We ran r2SCAN+rVV10 on trigonal K3SrPd (space group P-3m1, #164) and found that its cell volume per atom is 55.9 Å3/atom.

We ran r2SCAN+rVV10 on trigonal Ni2SbTe2 (space group P-3m1, #164) and found that its cell volume per atom is 21.5 Å3/atom. When Ni2SbTe2 (P63/mmc) is measured, the volume is 20.75 Å³/atom (diffraction).

We ran r2SCAN on hexagonal Sc6IrAlSn (space group P-6, #174) and found that its cell volume per atom is 22.0 Å3/atom.

When tetragonal DyBi2O4Br (space group P4/mmm, #123) is calculated with r2SCAN, the cell volume per atom is 17.4 Å3/atom. In experiments on it, the volume is 17.17 Å³/atom (diffraction).

When rhombohedral AlGeSe (space group R-3m, #166) is calculated with HSE06+D3, the cell volume per atom is 23.4 Å3/atom.

When trigonal BaCa2GeF2 (space group P-3m1, #164) is calculated with r2SCAN, the cell volume per atom is 25.7 Å3/atom.

We ran r2SCAN on Ba8PbP4 (space group I-4) and found that its cell volume per atom is 38.5 Å3/atom.

When tetragonal Mg5Ga2Sn (space group P4/mmm, #123) is calculated with r2SCAN, the cell volume per atom is 20.4 Å3/atom.

We ran r2SCAN on monoclinic CsCdAsO4 (space group Cc, #9) and found that its cell volume per atom is 19.6 Å3/atom.

When tetragonal SrMg3Ga (space group P4/nmm, #129) is calculated with r2SCAN, the cell volume per atom is 25.6 Å3/atom.

When HgI4 (space group Cmcm) is calculated with r2SCAN+rVV10, the cell volume per atom is 41.3 Å3/atom.

When SiB2O5 (space group C2) is calculated with r2SCAN+rVV10, the cell volume per atom is 13.7 Å3/atom.